{"compound": "Sc6Mg2O", "space_group": "Fm-3m, No. 225", "method": "GGA-PBEsol", "volume [Å³/atom]": 20}
{"compound": "Rh3Ta", "space_group": "R-3m, No. 166", "method": "r²SCAN+SOC", "volume [Å³/atom]": 14, "measured": "Rh3Ta (Pm-3m): volume = 14.38 Å³/atom (diffraction)"}
{"compound": "Ru2Ir3Zn", "space_group": "P4/mmm", "method": "r2SCAN meta-GGA", "volume [Å³/atom]": 14}
{"compound": "CoNi3Cu3", "space_group": "Imm2", "method": "PET-OMat-S (machine-learned potential)", "volume [Å³/atom]": 11}
{"compound": "Zr6Se3S", "space_group": "Amm2, No. 38", "method": "PET-MAD-S 1.6 (machine-learned potential)", "volume [Å³/atom]": 22}
{"compound": "SrPd2As4", "space_group": "I4/mmm", "method": "OFR2", "volume [Å³/atom]": 23}
{"compound": "W4ZrHf", "space_group": "F-43m, No. 216", "method": "GGA-PBEsol", "volume [Å³/atom]": 18}
{"compound": "SnAu2BaSeS3", "space_group": "P1, No. 1", "method": "HSE06 hybrid DFT", "volume [Å³/atom]": 28}
{"compound": "Cr6ZrP4", "space_group": "P-6m2, No. 187", "method": "GGA-PBEsol", "volume [Å³/atom]": 12}
{"compound": "Ti2Bi2O7", "space_group": "C2/m, No. 12", "method": "GGA-PBEsol", "volume [Å³/atom]": 15}
{"compound": "NiAlMo8W2", "space_group": "P-1, No. 2", "method": "EAM (force field)", "volume [Å³/atom]": 16}
{"compound": "Hg4MgSTe2Se2", "space_group": "Pm, No. 6", "method": "GGA-PBEsol", "volume [Å³/atom]": 30}